Simulation summary

Calculations on orthorhombic Y3Tc2Ge3 (Cmcm) with DFT-PBEsol yield a lowest Drude plasma frequency in any crystal direction of 1.45 eV, a largest plasma energy ħω_p along any direction of 3.42 eV, an rms Fermi velocity of 2.44 10⁵ m/s, a product of bulk resistivity and electron mean free path of 20.5 10⁻¹⁶ Ω m², a product of bulk resistivity and mean free path along the most favourable axis of 11.6 10⁻¹⁶ Ω m² and a resistivity–mean free path product along the least favorable axis of 57.0 10⁻¹⁶ Ω m².
With r2SCAN+rVV10, we obtain for cubic K3GaBr4 (Pm-3m) a mass density of 3.13 g/cm³, a decomposition energy (negative if stable) of 67 meV/atom and an E_coh per atom of 3.06 eV/atom.
With DFT (r2SCAN), we obtain for triclinic Hf3H2F10 (P-1) a high-frequency dielectric constant ε_∞ of 3.01, a frequency of the lowest-lying optical mode of 77 cm⁻¹, a highest Γ-point phonon frequency including LO–TO splitting of 1583 cm⁻¹, a maximum refractive index n over all polarization directions of 1.87 and a max. principal BEC of Hf of 6.04 e.
With hybrid DFT (HSE06), we obtain for orthorhombic K2PdAs2 (Cmcm) a theoretical band gap of 1.54 eV.
Calculations on monoclinic BaBe2Cl6 (C2) with DFT (LDA) yield an inverse absorption coefficient α⁻¹ at 30.4 nm from time-dependent density functional theory of 159.2 nm, an inverse absorption coefficient α⁻¹ at 58.4 nm from time-dependent density functional theory of 7.9 nm, a TD-DFT reflectivity R at λ = 30.4 nm of 0.49 %, a TD-DFT reflectivity R at λ = 58.4 nm of 15.6 % and an α⁻¹(30.4 nm)/α⁻¹(58.4 nm) of 20.3.
Calculations on rhombohedral Na8Pd3As (R-3m) (spin polarisation off) with DFT (r2SCAN) yield a mass density of 3.39 g/cm³, an E_coh per atom of 2.18 eV/atom and a total density of states (TDOS) at E_F of 0.375 per eV per atom.
Calculations on Ba2CuSbF2 (P63/mmc) with DFT (r2SCAN) yield a magnetization M of 0.00 μ_B/atom.
With G0W0 from r2SCAN, we obtain for monoclinic HfGeAs2Te6 (Cm) (gap: G0W0, wavelength: 1064, thickness: 500) a one-shot GW gap E_g to which the spectrum is adjusted of 0.56 eV.
With DFT (r2SCAN), we obtain for hexagonal TiSb (P6/mmm) a smallest principal value of the phonon-limited resistivity tensor at 300 K of 32.19 μΩ-cm, a resistivity anisotropy ρ_max/ρ_min of 1.95, a phonon-limited resistivity at 77 K from the Ziman formula (r2SCAN) of 5.55 μΩ-cm, a phonon-limited temperature coefficient of resistivity α (r2SCAN, 300 K) of 0.37 % per K, a r2SCAN Drude scattering time τ at 300 K of 13.0 fs and a ħω_p (r²SCAN) of 3.13 eV.
Calculations on orthorhombic K5Na5In2O8 (Pmc2_1) (temperature: 300) with Boltzmann equation in PET-MAD, on a structure that the potential relaxed and DFT didn't yield a MLIP-BTE ⟨κ_lat⟩ at 300 K of 0.87 W/(m·K), a maximum directional lattice thermal conductivity κ_lat at T = 300 K (BTE with MLIP force constants) of 1.06 W/(m·K), a phonon thermal conductivity κ_ph in the direction where it is lowest, from the Boltzmann equation with an ML potential at 300 K of 0.63 W/(m·K), a highest-to-lowest directional ratio of lattice thermal conductivity κ_l at 300 K obtained by solving the BTE with a machine learning potential (MLP) of 1.69, an isotropic average of κ_l at 300 K in the absence of isotopic disorder (MLFF-based Boltzmann transport calculation) of 0.87 W/(m·K) and an average phonon linewidth as a percentage of frequency at 300 K from a BTE calculation with a machine learning potential (MLP) of 6.7 %.
Calculations on rhombohedral Al4Si4C7 (R-3m) with r2SCAN+rVV10 yield an atomic volume of 10.8 Å^3/atom.
With r2SCAN+rVV10, we obtain for orthorhombic Mn3SeS2 (Imm2) a ΔH_f of -1.03 eV/atom.
Calculations on hexagonal Ti5ZnSb3 (P6_3/mcm) with r2SCAN, from the optical spectrum yield a free-carrier plasma frequency ω_p of 2.32 eV.
With the Bethe-Salpeter equation (on r2SCAN's bands, from G0W0's gap), we obtain for rhombohedral CsBiF6 (R-3) (gap: G0W0) a theoretical first bright exciton energy (based on the G0W0 gap) of 5.02 eV.
Calculations on orthorhombic AgC4N3 (Ima2) with DFT (r2SCAN) yield a magnetization M of 0.00 μ_B/atom.
Calculations on tetragonal ThNi2Be2C (I4/mmm) with DFT (r2SCAN) yield an atomic volume of 12.8 Å^3/atom.
Calculations on orthorhombic ZrGeSi (Cmcm) with DFT (r2SCAN) yield an atomic volume of 17.5 Å^3/atom.
Calculations on tetragonal Zr2CdZnAl4 (P4/mmm) with DFT (r2SCAN) yield a ΔH_f of -0.45 eV/atom.
With phonons alone in r2SCAN, at 300 K, we obtain for tetragonal CaRuGe (P4/nmm) an electron MFP at 300 K of 8.2 nm.
Calculations on tetragonal ordered PdCd0.5Zn0.5 (P4/mmm) with DFT-PBEsol yield a ΔH_f of -0.52 eV/atom.
With r2SCAN+rVV10, we obtain for tetragonal K2BaCl4 (I4/mmm) a mass density of 2.93 g/cm³, a decomposition energy (negative if stable) of 52 meV/atom and an E_coh per atom of 3.89 eV/atom.
Calculations on rhombohedral NaSCN (R3m) with hybrid DFT (HSE06) yield a low-frequency dielectric constant of 7.0.
With DFT-PBEsol, we obtain for orthorhombic HfWB2 (Amm2) (wavelength: 633, thickness: 10) a lowest plasma energy ħω_p over all polarisations of 2.89 eV, a ratio of the second-largest to the largest principal plasma energy of 0.93, an optical reflectivity at a wavelength of 633 nm of 58 %, a localised surface plasmon Q factor (−ε_1/ε_2) for 633 nm light of 0.00, a lightness L* of 78 and an a* of 0.00.
Calculations on orthorhombic Ba2CdAs2 (Cmc2_1) with a calculation of effective masses (r2SCAN on HSE06's structure, without spin-orbit coupling) yield an avg. m_h* of 0.49 m₀, an electron effective mass for density of states calculations of 0.18 m₀, an electron effective mass in the lightest direction of 0.16 m₀, an electron effective mass in the heaviest direction of 0.24 m₀, a CB to CB+1 separation ΔE at the CBM k-point of 0.91 eV and a density of states effective mass of holes m_dh of 0.56 m₀.
With hybrid DFT (HSE06), we obtain for Na2TeI2Cl4 (C2/m) a theoretical band gap of 2.45 eV.
With DFT (r2SCAN), we obtain for CsTc2As2 (I4/mmm) a mass density of 6.61 g/cm³, a decomposition energy (negative if stable) of 81 meV/atom, an E_coh per atom of 4.16 eV/atom and a total density of states (TDOS) at E_F of 0.49 per eV per atom.
Calculations on rhombohedral YOF (R-3m) with DFT (r2SCAN) yield a theoretical band gap of 5.49 eV. Experimentally, it has a band gap of 7.2 eV (powder).
Calculations on hexagonal CaIn2N2 (P6_3/mmc) (carriers: both) with hybrid DFT (HSE06) yield a hole Fermi surface complexity factor (HSE06) of 9.4, an assured hole Fermi surface complexity factor (HSE06) of 9.4, a min[E_VB1(k) − E_VB2(k)] for the top two valence bands near the VBM (HSE06) of 0.50 eV and a HSE06 max(⟨m_e*⟩, ⟨m_h*⟩) of 0.46 m₀.
With r2SCAN with spin-orbit coupling, we obtain for rhombohedral Lu2SiI2 (R-3m) an E_inv (r2SCAN, negative for inverted bands) of 0.68 eV.
Calculations on NaThMnH6 (F-43m) with DD-r2SCANH with spin-orbit coupling yield an offset of the lowest direct gap above the band gap computed with DD-r²SCANH of 0.07 eV.
With DFT (r2SCAN), we obtain for Pb3SnPo4 (Pm-3m) an atomic volume of 36.5 Å^3/atom.
With DFT (r2SCAN), we obtain for hexagonal Ta2CN (P6_3/mmc) a magnetization M of 0.00 μ_B/atom.